DFT results

Cu3AsSe4 [I-42m], -0.8% uniaxial strain along [001] by HISS (remark: doubtful) => calculated band gap 0.97 eV [expt.: unstrained Cu3AsSe4 (I-42m): band gap = 0.88 eV (298 K)]
Cs2SrZn2SeS3 [Cm, monoclinic] by DFT (PBEsol) => calculated band gap 2.24 eV
Bi12SnO20 [I23, cubic] by hybrid DFT (HSE06) => calculated band gap 3.64 eV [expt.: band gap = 2.86 eV (powder, 295 K, diffuse reflectance)]
Ti2LiSb3 [P-4m2, tetragonal], using the Ti2ZnSb3 cell parameters by hybrid DFT (HSE06) => calculated band gap 0.00 eV
Cu2CdI4 [P-42m, tetragonal] by DFT (r2SCAN) => calculated band gap 1.51 eV
1T-HfSe2 by HSE06+D3(BJ) => calculated band gap 1.18 eV [expt.: band gap = 1.1 eV]
RbKCaH4 [I4mm, tetragonal] by HISS+SOC => calculated band gap 4.99 eV
CuAgPb2N2O2 [Pm, monoclinic] by PBEsol+D3 => calculated band gap 0.00 eV
Sc3ZrSn2 [P-4m2, tetragonal] by vdW-DF3-opt1 => calculated band gap 0.00 eV
HfTiO4 [Pmn21, orthorhombic] by hybrid DFT (HSE06) => calculated band gap 4.05 eV [expt.: HfTiO4 (orthorhombic, Pbcn): optical gap = 3.42 eV (film, annealed, indirect allowed transition, XPS Hf:Ti 0.38:0.62, optical absorption)]
Cu10AgAu [C2/m, monoclinic] by hybrid DFT (HSE06) => calculated band gap 0.00 eV
KZn2BO3Cl2 [R32, rhombohedral] by DFT (r2SCAN) => calculated band gap 4.35 eV [expt.: optical gap = 6.39 eV (UV absorption)]
wurtzite ZnS, [1-100] axis strained by +2.25%, remaining dimensions unchanged by SCAN0 => calculated band gap 4.29 eV [expt.: unstrained ZnS (2H, P63mc): band gap = 3.91 eV (2 K, gap at Gamma)]
ScNiF6 [R-3, rhombohedral] by hybrid DFT (HSE06) => calculated band gap 3.50 eV
Ca2RhNiZn [Imm2, orthorhombic], P = 9 GPa by HISS => calculated band gap 0.00 eV
MgAg2SnSe4 [I-42m, tetragonal], (100) biaxial strain, ε∥ = +1%, ε⊥ = 0 by hybrid DFT (HSE06) => calculated band gap 1.03 eV
ilmenite-type MgGeO3 [R-3] by hybrid DFT (HSE06) => calculated band gap 5.92 eV [expt.: MgGeO3 (Pbca): optical gap = 5.68 eV (polycrystal, 295 K, diffuse reflectance)]
Al3P2As [Pmm2] by hybrid DFT (HSE06) => calculated band gap 1.97 eV
B3 BeS, -2% uniaxial strain parallel to [110] by HSE12s => calculated band gap 3.92 eV [expt.: unstrained BeS (F-43m): band gap = 5.5 eV]
ZrNbAl [I4/mmm, tetragonal] by r2SCAN+SOC => calculated band gap 0.00 eV
MgGa2SiN4 [I-42m, tetragonal], P = 9 GPa by hybrid DFT (HSE06) => calculated band gap 4.56 eV
VMoSi3Ge [Cm], +1.5% biaxial strain in the (100) plane by DFT (LDA) => calculated band gap 0.00 eV
FeGe2 [I4/mcm, tetragonal], (110) biaxial strain, ε∥ = +2.4%, ε⊥ = 0 by LAK => calculated band gap 0.00 eV [expt.: unstrained FeGe2 (I4/mcm): band gap = 0 eV (metallic, no gap)]
La2IrAg [R3m, rhombohedral], using the La2NiAg cell parameters by vdW-DF => calculated band gap 0.00 eV
Ga6Se5S [P3m1, trigonal] by GW (G0W0@HSE06) => calculated band gap 2.36 eV
HfNb3CN3 [P3m1, trigonal], using the HfZr3CN3 cell parameters by hybrid DFT (HSE06) => calculated band gap 0.00 eV
CaCdF4 [P4/mmm, tetragonal] by hybrid DFT (HSE06) => calculated band gap 6.32 eV
AuC2N3 [Cmcm, orthorhombic] by HSE06+D3 => calculated band gap 3.65 eV
scheelite-type CaMoO4 by vdW-DF-C09 => calculated band gap 3.16 eV [expt.: band gap = 3.87 eV (powder, optical band gap)]
wurtzite BeO [P63mc], +1.5% biaxial strain in the (11-20) plane by PBE0 => calculated band gap 9.97 eV [expt.: unstrained BeO (wurtzite, P63mc): band gap = 10.6 eV]
TaSi [Cmcm, orthorhombic] by DFT (r2SCAN) => calculated band gap 0.00 eV
SnSi3 [Pmmn], on the lattice of GeSi3 by DFT (PBEsol) (remark: doubtful: the gap is so narrow that the bands may be crossed or inverted) => calculated band gap 0.03 eV